Computed values

* AuFe₃ (P4/mmm): r2SCAN cell volume per atom 13.4 Å³ per atom
* BaGa4 (I4/mmm): r2SCAN heat of formation -0.51 eV atom⁻¹
* Ag₂Ga₂S₃Se (C2): AMSET (on r2SCAN's bands) μe in the photovoltaic cell 338.8 cm2/V·s, hole mobility μp in the solar cell 25.8 cm2/V·s
* Tl₂Te₃ (dithallium tritelluride) (C2/c): HSE06 calculated E_gap 1.10 eV [lab value: band gap = 0.7 eV (single crystal, conductivity and Hall effect)]
* LaAgZnAs2 (P2/m): HSE06 calculated E_gap 0.62 eV
* Ca₂PbSnTe₄ (P4/mmm): HSE06 cell volume per atom 33.0 Å³ per atom
* Co₇Fe (Im3̄m): r2SCAN energy released in the reaction with solid sulfur 1.03 eV per S atom, first-step mass gain due to S uptake 38.8 %
* CaSnO₃ (calcium metastannate) (R3̄): r2SCAN first-stage gravimetric O₂ release capacity 7.7 %
* Cu₂O₂Sr (103) surface (I4₁/amd): r2SCAN E_surf 0.91 J/m^2
* rock-salt HfN (Fm-3m): the RPA on formation and cohesion (on r2SCAN's orbitals) RPA atomization energy per atom 7.33 eV atom⁻¹, RPA-calculated E_form -1.768 eV atom⁻¹ [lab value: cohesive energy = 8.03 eV per atom (NaCl type), formation enthalpy = -368.84 kJ/mol (298 K)]
* Fe₃Li₅O₈ (Cmc2₁): r2SCAN+U (remark: the magnetic order is undecided) maximum on-site magnetic moment 3.93 Bohr magnetons, spontaneous magnetization 0.00 T, energy advantage of parallel spin alignment over the best alternative arrangement -7 meV per magnetic atom
* BrIN₂Sr₄ (R3̄m): r2SCAN heat of formation -1.41 eV atom⁻¹